First-principles data

MnGaCu2Se4 (Aem2)
functional: CHGNet 0.3.0 (machine-learned potential)
remark: not the ground state
mean atomic volume: 22.6 Å³/atom

Al7As3P4 (R3m)
functional: SevenNet-l3i5 (machine-learned potential)
mean atomic volume: 21.9 Å³/atom

wurtzite-stannite CZTS
functional: DFT-PBEsol
mean atomic volume: 19.4 Å³/atom
experimental value: Cu2ZnSnS4 (I-4): volume = 20.02 Å³/atom (293 K, diffraction)

C7F9N (Fdd2)
functional: r2SCAN+D4
mean atomic volume: 12.4 Å³/atom

YSc3BN5 (Imm2)
functional: DFT-r2SCAN
mean atomic volume: 11.8 Å³/atom

AgCu7 (P-6m2), +1.5% biaxial strain parallel to (10-10)
functional: EAM (force field)
mean atomic volume: 12.8 Å³/atom

NbNiGe2 (P4/nmm), non-spin-polarized
functional: DFT-PBEsol
mean atomic volume: 14.6 Å³/atom

Sr2SO (Pmma)
functional: DFT-r2SCAN
mean atomic volume: 22.1 Å³/atom